WMoO6, sheet, -1.2% uniaxial strain along a shortest lattice vector; DFT (PBE); transverse in-plane strain ε_trans 0.327 %
BaK2S2 (P-3m1); DFT (PBEsol); formation energy per atom -1.46 eV per atom
Ga5 In1 P6 (P3m1); PET-MAD-S 1.6 (machine-learned potential); elastic tensor component C44 39.99 GPa; Poisson's ratio (Hill) 0.249; H_V (empirical estimate) 6.843 GPa; polycrystalline P-wave velocity 5.648 km s⁻¹; polycrystalline shear wave velocity 3.263 km s⁻¹; Debye temperature (elastic) 390.2 K
phosphorus (Cmce), biaxially strained by +2.4% in the (010) plane; PBE+D3(BJ); V/N 18.4 Å3/atom; vs experimental value: unstrained P (Cmce): volume 19.03 Å³/atom (293 K, diffraction)
InLiO (P4/mmm); SevenNet-l3i5 (machine-learned potential); incompressibility 85 GPa
Co1 Mg3 Si5 Zn9 (P-62m); DFT (PBE); V/N 15.7 Å3/atom
Na2 O4 Sn1 Zn1 (P-1); DFT-LDA; ΔE vs. C2/m order -2.825 meV atom⁻¹
C1 Ge7 Pb2 Si6 (P3m1); DFT (PBEsol); density ρ 5.242 g cm⁻³; average nearest-neighbour interatomic distance 2.352 Å; lattice parameter along the a axis 3.905 Å; unit-cell edge length c 26.47 Å; average of the 4 shortest interatomic distances from the Pb site 2.653 Å
Mg6S5Se (P3m1), +2% biaxial strain in the (10-10) plane; DFT (PBEsol); m_h* (harmonic average over directions) 0.655 m_0; E_strained − E_unstrained 4.456 meV atom⁻¹; ⟨σ_∥⟩ (tension positive) 1.560 GPa
MnFe5 (P-3m1), +1.5% biaxial strain in the (0001) plane; DFT-LDA; net magnetic moment μ 1.83 μB/atom
Mo2 Re1 S8 W1 (P3m1); PBE+D3(BJ); density of electronic states g(E) within roughly 0.4 eV on either side of the Fermi level 0.257 states/eV per atom; spin polarisation of the electronic states near the Fermi level 7.70 %; largest on-site spin moment 0.174 μB
Cr1 O6 Sc2 Y1 (Cmc21); PBE+U; largest on-site spin moment 2.910 μB